{"formula": "Sr2HfNbO6", "sg": "P4/mmm, No. 123", "case": "at 9 GPa", "xc": "PET-OMat-S (machine-learned potential)", "average volume per atom [Å3/atom]": 13.3}
{"formula": "ordered Hf0.25Zr0.75O2", "sg": "C2/m, No. 12", "xc": "DFT (PBE)", "average volume per atom [Å3/atom]": 13.0}
{"formula": "Ga4N2PAs", "sg": "Pm", "case": "+1.6% biaxial strain in the (010) plane", "xc": "PET-OMat-S (machine-learned potential)", "average volume per atom [Å3/atom]": 17.0}
{"formula": "GeSi5", "sg": "P3m1, No. 156", "case": "+2% biaxial strain in the (0001) plane", "xc": "GFN1-xTB (tight binding)", "average volume per atom [Å3/atom]": 23.1}
{"formula": "Hf3ZrO8", "sg": "Pmm2", "case": "+2.25% biaxial strain in the (100) plane", "xc": "PET-OMAD-S+D3(BJ) (machine-learned potential)", "average volume per atom [Å3/atom]": 11.0}
{"formula": "tantalum diselenide (TaSe2)", "sg": "P6_3/mmc, No. 194", "experiment": "volume 21.58 Å³/atom (diffraction)", "xc": "DFT-LDA", "average volume per atom [Å3/atom]": 21.0}
{"formula": "CoNi7Si4", "sg": "P-3m1, No. 164", "case": "at 20 GPa", "xc": "MACE-MPA-0 (machine-learned potential)", "average volume per atom [Å3/atom]": 10.1}
{"formula": "CdZnSeTe", "sg": "Pmm2, No. 25", "case": "-1% biaxial strain in the (001) plane", "xc": "Stillinger-Weber (force field)", "average volume per atom [Å3/atom]": 27.7}